Simulation summary

crystal	symmetry	system	functional	remark	result	measured
B2 PdMg	-	+3% [001] uniaxial strain, lateral dimensions fixed	PBEsol	doubtful	mean Fermi velocity ⟨vF⟩ 6.227 10⁵ m/s; elastic strain energy 2.954 meV/atom	-
ordered In0.5Sc0.25Al0.25N	Cm, monoclinic	-	PET-OMat-S (machine-learned potential)	-	cell volume per atom 14 Å3/atom	-
ordered Sn0.5Si0.5C	P3m1, trigonal	-1% strain applied along the [0001] axis	PBEsol	-	calculated energy band gap 0.7 eV	-
ordered Ta0.5Nb0.5MoNi6	Pmm2, orthorhombic	(001)-plane biaxial strain: -1.5%	LDA	-	DOS within ~0.4 eV of EF 0.657 states/eV per atom; elastic strain energy 7.550 meV/atom; average in-plane normal stress (+ tensile, − compressive) -7.049 GPa	-
BiTeCl	P63mc, hexagonal	-	r2SCAN+rVV10	-	lowest optical phonon frequency at Γ (imaginary shown as negative) 19.93 cm-1	-
dhcp Al	P63/mmc, hexagonal	(0001)-plane biaxial strain: +1%	PBE	-	a-axis lattice constant 2.882 Å; c 9.342 Å; density ρ 2.667 g/cm3; average nearest-neighbor distance 2.868 Å; smallest first-neighbour distance of aluminum 2.868 Å; largest Al–ligand distance in the first coordination shell 2.882 Å	unstrained Al (fcc, Fm-3m): density 2.71 g/cm³ (293 K)
ScYO3	R-3c, rhombohedral	at 3 gigapascals	PBEsol	-	calculated minimum direct band gap 3.781 eV	-
SC16 GaAs	Pa-3, cubic	-	PBEsol	-	a-axis lattice constant 6.929 Å; density ρ 5.775 g/cm3; average nearest-neighbor distance 2.426 Å; smallest first-neighbour distance of arsenic 2.426 Å; largest As–ligand distance in the first coordination shell 2.498 Å	GaAs (F-43m): density 5.32 g/cm³ (semi-insulating)
InNa5Ge2	P21/m, monoclinic	+1.6% strain applied along the [100] axis	MACE-MPA-0 (machine-learned potential)	-	cell volume per atom 29 Å3/atom	-
NiFe3B2	Fmm2, orthorhombic	-3% [001] uniaxial strain, lateral dimensions fixed	PBEsol	-	magnetic moment per atom 0.9 Bohr magnetons per atom	-
Ta5ZrC6	P-3m1, trigonal	+2% strain applied along the [11-20] axis	r2SCAN	-	DOS within ~0.4 eV of EF 0.288 states/eV per atom; elastic strain energy 7.049 meV/atom; uniaxial stress (tension positive) 9.701 GPa	-
rhodochrosite (MnCO3)	R-3c, rhombohedral	(10-10)-plane biaxial strain: -1.5%	LDA+U	-	largest local spin magnetic moment μ_spin 4.578 μ_B	unstrained MnCO3 (calcite, R-3c): ordered moment 5 μB (for Mn)
TlSbS2	R-3m, rhombohedral	-	PET-OMat-S (machine-learned potential)	-	cell volume per atom 26 Å3/atom	TlSbS2 (P-1): volume 26.66 Å³/atom (diffraction)
GaB4As5	Cm, monoclinic	-	PET-OMAD-S (machine-learned potential)	-	lowest optical phonon frequency at Γ (imaginary shown as negative) 84.40 cm-1	-
orthorhombic tridymite (SiO2)	C2221, orthorhombic	-1% strain applied along the [100] axis	PBEsol	-	effective mass of electrons 0.55 m0	SiO2 (amorphous): electron mass 0.5 m_e (film, tunnelling effective mass, thermally grown thin oxide, Fowler-Nordheim tunnelling)
CdZn2Mg3Te6	P31m, trigonal	-	PBEsol	doubtful	static dielectric constant κ 10	-
PbGeC14	Imm2, orthorhombic	-	PET-MAD-S 1.6 (machine-learned potential)	-	lowest optical phonon frequency at Γ (imaginary shown as negative) 131.1 cm-1	-
LiSbTi2S6	R3, rhombohedral	+1.5% [0001] uniaxial strain, lateral dimensions fixed	PBE0	-	calculated energy band gap 1.8 eV	-
ZrSn2Se6	-	freestanding sheet	PBEsol	-	average nearest-neighbor distance 2.693 Å; thickness between the outermost atoms 3.206 Å; a-axis lattice constant 3.795 Å; lattice constant b 19.77 Å; mean distance between the tin site and the 6 closest atoms 2.711 Å	-
MoTiS5	Pmn21, orthorhombic	at 2 gigapascals	GFN1-xTB (tight binding)	-	cell volume per atom 20 Å3/atom	-
CrBi2O6	I-42m, tetragonal	-	PBE	-	density ρ 6.817 g/cm3; average nearest-neighbor distance 1.986 Å; a-axis lattice constant 4.229 Å; c 15.41 Å; mean distance between the bismuth site and the 6 closest atoms 2.400 Å	-
ZnH2O2	-	freestanding sheet	PBEsol+D3(BJ)	-	ionization potential 3.9 eV	-
LaScInBiO6	Pm	-	PBEsol	doubtful	effective mass of electrons 1.38 m0	-
TaNb3N4	P-6m2	-0.75% biaxial strain in the (0001) plane	PBE	-	DOS within ~0.2 eV of EF 0.089 states/eV per atom; elastic strain energy 3.106 meV/atom; average in-plane normal stress (+ tensile, − compressive) -5.784 GPa	-
WTa	P2/m, monoclinic	+1% [100] uniaxial strain, lateral dimensions fixed	r2SCAN	-	average nearest-neighbor distance 2.752 Å; smallest first-neighbour distance of tantalum 2.743 Å; largest Ta–ligand distance in the first coordination shell 3.348 Å	-
Hf2SnGeO8	Immm	-	PBE0	-	calculated minimum direct band gap 4.495 eV	-
GaAlNSb	Pmm2	-	PBE	-	cell volume per atom 19 Å3/atom	-
Ni4CuAl3	P4/mmm	-	PET-OMat-S (machine-learned potential)	-	C44 121.8 GPa	-
fluorite CaF2	-	(001)-plane biaxial strain: +1%	PBE+D3	-	calculated energy band gap 7.0 eV	unstrained CaF2 (Fm-3m): band gap 12.6 eV
SrHgBr3	R3c	-	vdW-DF-C09	-	calculated energy band gap 0.0 eV	-
ordered Sn0.4Si0.6C	R3m, rhombohedral	(10-10)-plane biaxial strain: +3%	PBEsol	-	effective mass of electrons 0.32 m0	-
AuYS3	C2/c, monoclinic	-	PBE	-	formation energy from the elements -1.0 eV atom⁻¹	-